Computed values

1. alpha-magnesium chloride: r2SCAN+rVV10 magnetic moment 0.00 μB per atom
2. monoclinic B2 Be2 O5 in C2, no. 5: TASK computed offset of the lowest direct gap above the band gap from the TASK meta-GGA 0.42 eV
3. Li6LaAs3 in R-3m: HSE06 ΔHf -1.00 eV atom⁻¹
4. ThTeSe2 in Pm: HSE06 HSE06 minimum same-k energy spacing from the lowest conduction band to the next near the conduction band minimum (up to 5 eV) 0.26 eV, average effective mass of the heavier carrier (HSE06) 1.52 m_e, e–h direction contrast at the HSE06 level 11.6
5. tetragonal ordered TlIn₀.₅Ga₀.₅Te₂ in P4₂/mcm, no. 132: AMSET without the carriers' screening of phonons (r2SCAN's bands fitted to HSE06's, with spin-orbit coupling) relative contribution of polar optical phonons to electron scattering in the pure crystal at 600 K 97 %, AMSET n-type PF_best/PF_worst at 600 K and the optimal doping for the best axis 1.7, (S²σ)_max along the best-performing axis (n-type, T = 600 K, AMSET) 23.4 μW/(cm K²), AMSET n-type conductivity at 600 K for n = 10¹⁹ cm⁻³ 31 S/cm, electron mobility at n = 10¹⁹ cm⁻³ and 600 K (AMSET) 19 cm² V⁻¹ s⁻¹
6. BeCd2ZnAs8 in P-1: r2SCAN+rVV10 ΔHf -0.14 eV atom⁻¹
7. trigonal Ag1 Sc1 Te2 in P3̄m1, no. 164: r2SCAN+rVV10, quasi-harmonic to first order mean linear thermal expansion coefficient at 300 K from r2SCAN 18.4 ppm/K, average Grüneisen parameter at 300 K (r2SCAN) 2.11, isochoric temperature derivative of pressure at 300 K from r2SCAN 3.25 MPa/K
8. rhombohedral ordered Hg₀.₁₂₅Cd₀.₈₇₅S₂ in R3̄, no. 148, temperature: 900, bands: hse06, carriers: electrons, doping: 19: perturbation theory (r2SCAN) ε∞ used in AMSET 7.1
9. orthorhombic Cu1 K1 Te4 in P2₁2₁2₁, no. 19: r2SCAN crystallographic density Dx 5.12 g/cm3, energy relative to the most stable decomposition products 8 meV/atom, cohesive energy per atom 2.69 eV atom⁻¹
10. monoclinic S6 Sn4 Ti1 in Cc, no. 9, (101̄) slab: r2SCAN+rVV10 surface energy σ 0.24 J/m^2
11. tetragonal Be5 Pd2 Te8 Zn1 in P4̄m2, no. 115, temperature: 300: Boltzmann equation in PET-MAD, on a structure that the potential relaxed and DFT didn't mean LTC at 300 K (phonon Boltzmann equation, machine-learned force field) 12.35 W m⁻¹ K⁻¹, κL along the highest-κL direction (BTE, MLIP, 300 K) 16.38 W m⁻¹ K⁻¹, Boltzmann-transport lattice thermal conductivity κl along the poorest-conducting direction at 300 K from a machine-learned force field 4.30 W m⁻¹ K⁻¹, MLIP-based Boltzmann-transport lattice thermal conductivity anisotropy (highest/lowest direction) at 300 K 3.81, mean lattice contribution to the thermal conductivity at 300 K with all elements monoisotopic (Boltzmann equation, machine-learnt potential) 13.85 W m⁻¹ K⁻¹, phonon ⟨Γ/ω⟩ at 300 K (MLIP, BTE) 0.53 %
12. cubic As3 P1 Sn3 in I2₁3, no. 199: HSE06 computed bandgap 1.19 eV
13. tetragonal Ge1 O4 W1 in P4̄2₁m, no. 113: r2SCANh (remark: without LO-TO splitting) top zone-centre optical mode 992 cm^-1
14. rhombohedral Co1 O8 S2 Sr1 in R3̄, no. 148: r2SCAN+U (remark: the magnetic order is undecided) max. atomic moment 2.66 Bohr magnetons, saturation magnetization 0.25 T, lowest energy among non-FM spin configurations, referenced to FM 0.0 meV per magnetic atom
15. ZrAg2 in I4/mmm, (103) surface: r2SCAN workfunction 4.03 eV
16. orthorhombic O4 Ta1 Ti1 in Cmm2, no. 35, (010) slab: r2SCAN workfunction 4.21 eV
17. Mn3Co3Ge2Si in P-62m: r2SCAN atomic volume 12.8 Å^3/atom
18. CuAl4 in P4/nmm: r2SCAN atomic volume 15.8 Å^3/atom
19. orthorhombic Co2 I6 Mg1 Ti9 in Pmm2, no. 25: r2SCAN crystallographic density Dx 4.51 g/cm3, energy relative to the most stable decomposition products 77 meV/atom, cohesive energy per atom 3.91 eV atom⁻¹, density of states at the Fermi level 0.24 per eV per atom
20. hexagonal Fe3 Ga2 Sn1 in P6̄m2, no. 187: r2SCAN computed bandgap 0.00 eV
21. CuNOF4 in I4cm: HSE06 computed Eg^dir 4.11 eV
22. tetragonal Cu2 Ni1 Te4 Zn1 in I4̄2m, no. 121: r2SCAN+rVV10 bulk modulus K 59 GPa
23. stannite Ag₂CdGeSe₄ in I4̄2m, no. 121: r2SCAN G-modulus 14 GPa, elastic modulus (E) 39 GPa
24. monoclinic Cl1 K5 O1 in C2/c, no. 15: r2SCAN+rVV10 ΔHf -1.10 eV atom⁻¹
25. tetragonal NdNbO₄ (neodymium niobate) in I4₁/amd, no. 141: r2SCANh atomic volume 15.8 Å^3/atom; vs measured: NdNbO4 (C2/c): volume 13.22 Å³/atom (diffraction)
26. orthorhombic As1 Ga3 S3 in Pmm2, no. 25: r2SCAN computed bandgap 1.65 eV
27. tetragonal Fe3 Re2 Si8 in I4₁/a, no. 88: r2SCAN magnetic moment 0.00 μB per atom
28. orthorhombic Cs2 Hg1 Sn1 Te4 in Fddd, no. 70: an optimally tuned hybrid with spin-orbit coupling computed bandgap 1.67 eV
29. cubic Ba3 Ca1 Pd3 Si20 in Pm3̄n, no. 223: r2SCAN, with independent particles extinction coefficient κ of the film at a wavelength of 365 nm 2.71, film refractive index at 365 nm 3.35
30. monoclinic Cs1 S6 Sn4 Tl3 in P2₁, no. 4, (301̄) slab: r2SCAN+rVV10 surface energy σ 0.35 J/m^2
31. ZrMoGe in Cmce: anisotropic Eliashberg theory in r2SCAN anisotropic Eliashberg Tc (r2SCAN) 6.2 K
32. Li2CaBi2 in P-3m1: r2SCAN spectral width of the hyperbolic region 0.11 eV, C* 17, L* value 63, CIELAB a* 16, b* 3, plasma energy (minimum over polarisation directions) 3.18 eV